DFT results

formula & symmetry & method & remark & result & observed \\
\hline
TlFeO4C & P2_1/c & r2SCAN+U & - & largest local moment 3.74 Bohr magnetons; μ0M 0.00 T; ferromagnetic stabilization energy relative to the lowest competing magnetic order -234 meV per magnetic atom & - \\
CrMnAsF & Pmmn & r2SCAN+rVV10 & the magnetic order is undecided & largest local moment 4.25 Bohr magnetons; μ0M 0.00 T; abs(P(EF)) 0.00 %; ferromagnetic stabilization energy relative to the lowest competing magnetic order -230 meV per magnetic atom & - \\
AgMg2NiFe2O10B2 & Pbam & r2SCAN+U & - & largest local moment 3.99 Bohr magnetons; μ0M 0.00 T; ferromagnetic stabilization energy relative to the lowest competing magnetic order -46 meV per magnetic atom & - \\
Ca3Ba6SiSb2N2 & P-3m1 & r2SCAN+rVV10 & the magnetic order is undecided & largest local moment 0.03 Bohr magnetons; μ0M 0.03 T; abs(P(EF)) 7 % & - \\
WMn3O6 & Pc & r2SCAN+U & - & largest local moment 4.16 Bohr magnetons; μ0M 0.00 T; ferromagnetic stabilization energy relative to the lowest competing magnetic order -27 meV per magnetic atom & WMn3O6 (Ni3TeO6-type, R3): ordered moment = 4.2 μB (for Mn, 5 K, neutron powder diffraction) \\
Nb3TiSe6 & P6_322 & r2SCAN+rVV10 & the magnetic order is undecided & largest local moment 0.83 Bohr magnetons; μ0M 0.06 T; abs(P(EF)) 77 %; ferromagnetic stabilization energy relative to the lowest competing magnetic order 2 meV per magnetic atom & - \\
CuLi2F6 & P4_2/mnm & r²SCAN & - & largest local moment 0.56 Bohr magnetons; μ0M 0.00 T; ferromagnetic stabilization energy relative to the lowest competing magnetic order -9 meV per magnetic atom & - \\
Rh3Fe2Si & P-3m1 & r²SCAN & - & largest local moment 3.31 Bohr magnetons; μ0M 1.22 T; abs(P(EF)) 63 %; ferromagnetic stabilization energy relative to the lowest competing magnetic order 21 meV per magnetic atom & - \\
Al4Co5Si & P4/mmm & r²SCAN & the magnetic order is undecided & largest local moment 0.73 Bohr magnetons; μ0M 0.18 T; abs(P(EF)) 60 %; ferromagnetic stabilization energy relative to the lowest competing magnetic order 1 meV per magnetic atom & - \\
RuTiTeO7 & P2_12_12 & r2SCAN+rVV10 & - & largest local moment 1.06 Bohr magnetons; μ0M 0.00 T; abs(P(EF)) 0.00 %; ferromagnetic stabilization energy relative to the lowest competing magnetic order -151 meV per magnetic atom & - \\
AlFe7Mn2Ba2O16 & P2 & r2SCAN+U & - & largest local moment 4.22 Bohr magnetons; μ0M 0.00 T; ferromagnetic stabilization energy relative to the lowest competing magnetic order -290 meV per magnetic atom & - \\
Fe3IrPd2 & P4/mmm & r²SCAN & - & largest local moment 3.38 Bohr magnetons; μ0M 0.00 T; abs(P(EF)) 0.00 %; ferromagnetic stabilization energy relative to the lowest competing magnetic order -54 meV per magnetic atom & - \\